First-principles data

BrCl2Li (R-3m, no. 166) was studied in r2SCAN, where its volume equals 24.2 A^3/atom.
RbTiF5 (P4/m) was studied in r2SCAN, where its volume equals 17.6 A^3/atom.
S4SiZr (C2/m, no. 12) was studied in vdW-DF-cx, where its volume equals 22.6 A^3/atom.
Within r2SCAN, the aluminum titanium sulfide AlTi3S6 (C2/m, no. 12) is found to have a volume of 18.1 A^3/atom.
Within PBE, the La-Sc-Al compound LaScAl (P63/mmc, no. 194) is found to have a volume of 25.9 A^3/atom.
Within r2SCAN, the lithium platinum aluminum germanide LiPtAlGe (F-43m, no. 216) is found to have a volume of 14.3 A^3/atom.
the potassium nickel phosphide KNiP (I4/mmm, no. 139) was studied in PBEsol, where its volume equals 22.5 A^3/atom.
the Lu-Pd-Zn compound Lu2PdZn (Fm-3m, no. 225) was studied in r2SCAN, where its volume equals 20.3 A^3/atom.
the K-Sr-Bi compound KSrBi (P63/mmc, no. 194) was studied in r2SCAN, where its volume equals 37.1 A^3/atom.
Within HSE06, LiGeS (R-3m) is found to have a volume of 20.2 A^3/atom.
alpha-Bi2O5Se was studied in r2SCAN, where its volume equals 16.2 A^3/atom. Measurements on it find a volume of 15.91 Å³/atom (293 K, diffraction).
GeI4MgSb2 (P3m1, no. 156) was studied in HSE06+D3, where its volume equals 32.8 A^3/atom.
F4GeSn (C2, no. 5) was studied in rev-vdW-DF2, where its volume equals 17.0 A^3/atom.
the Cs-Na-Bi compound CsNa4Bi4 (P4/mmm, no. 123) was studied in r2SCAN+rVV10, where its volume equals 32.9 A^3/atom.
Cl2HLi (R-3m, no. 166) was studied in r2SCAN, where its volume equals 18.1 A^3/atom.
the lithium zinc chromium fluoride LiZnCrF6 (P42nm, no. 102) was studied in r2SCAN+U, where its volume equals 10.8 A^3/atom.
Within r2SCAN+rVV10, BrCuIn2Te3 (P1, no. 1) is found to have a volume of 32.9 A^3/atom.
the strontium silver oxide SrAg2O2 (I41/amd, no. 141) was studied in r2SCAN, where its volume equals 16.7 A^3/atom.
the Mg-Ni-Pb compound MgNiPb (Pnma, no. 62) was studied in r2SCAN, where its volume equals 19.6 A^3/atom.
TiV2B4C (R-3m) was studied in r2SCAN, where its volume equals 8.3 A^3/atom.
Within PBEsol, Cs4IN9 (Im-3, no. 204) is found to have a volume of 24.4 A^3/atom.
Within r2SCAN, Na3TiOF5 (P21) is found to have a volume of 12.5 A^3/atom.
Within rev-vdW-DF2, Sb2Te3 (C2/m) is found to have a volume of 33.0 A^3/atom. As measured, Sb2Te3 (R-3m) has a volume of 31.97 Å³/atom (302 K, diffraction).
Within r2SCAN+rVV10, AsClHg2 (Pmma, no. 51) is found to have a volume of 28.9 A^3/atom.